crystal; symmetry; case; experiment; method; cell volume per atom [Å³ per atom]
PbSi23; P3m1; -; -; r²SCAN; 20.8
CaBiCoSc2I4; R3m; -; -; r2SCAN+rVV10; 31.8
HgSe (mercuric selenide); Pm; -; HgSe (F-43m): volume = 28.07 Å³/atom (diffraction); r2SCAN+rVV10; 31.8
RbIr4GaAl2Ge; P4/nmm; -; -; r2SCAN+rVV10; 17.4
Tl2LaP2S7; C2/m; -; -; r2SCAN+rVV10; 25.1
FeSbSe; P21/c; -; -; optB88-vdW; 18.4
LuHf2IrGeAs; Pmmn; -; -; r²SCAN; 19.7
Mg16Hf15RuN32; P-4m2; -; -; r2SCANh; 11.0
Ti4Ge3; I-43d; -; -; r²SCAN; 16.3
CuSe2O5; C2/c; -; volume = 13.97 Å³/atom (292 K, diffraction); r2SCAN+U+rVV10; 13.5
BeCo2O4; Pnma; spin polarization neglected; -; r²SCAN; 8.1
Ti3Se2S2; C2/m; -; -; r²SCAN; 18.9
MgRe2N4; Cmm2; -; -; r²SCAN; 10.9
ordered LuScGa0.25Al1.75O6; I41/a; -; -; HSE; 10.8
Cd2ZnTe2Se; Cmc21; -; -; r2SCAN+rVV10; 30.1
MgHf3N; Cmcm; -; -; r²SCAN; 17.8
Cu3S2; P-421m; -; -; r²SCAN; 15.3
Pb8PtO8; P-4m2; -; -; r2SCAN+rVV10; 22.3
Hf2In2N; P-6m2; -; -; r²SCAN; 18.8
NbMo6S8; P1; -; -; r²SCAN; 18.8
Ag4HgGe2S7; Cc; -; volume = 22.32 Å³/atom (diffraction); r²SCAN; 22.7
KTiTaO5; Pnma; -; -; r²SCAN; 14.8
NaLiTlMgSbSe4; R3m; -; -; r2SCAN+rVV10; 25.0
Ru2TiAl; Pmma; -; -; OFR2; 13.7
Hf5TiC6; C2/m; -; -; r²SCAN; 12.1
Ag2Cd2AlV3O12; Cc; -; -; GGA-PBEsol; 12.5
Co2Ni5Ga4Sb4; R-3m; -; -; r2SCAN+rVV10; 15.0
CsTa3Te3; P63/m; -; -; r2SCAN+rVV10; 30.8
LaBiHfO6; P312; -; -; r²SCAN; 15.1
Na3Sr24Ca46P47; P31m; -; -; LAK; 28.9
ScInB; P-3m1; -; -; r²SCAN; 16.7
ordered Mg0.2Hg0.8Se0.1S0.9; P1; -; -; r2SCAN+rVV10; 23.1